Simulation summary

crystal; symmetry; functional; volume per atom [Å3/atom]; expt.
BaAs2; Pc; r²SCAN; 30.2; volume 28.99 Å³/atom (diffraction)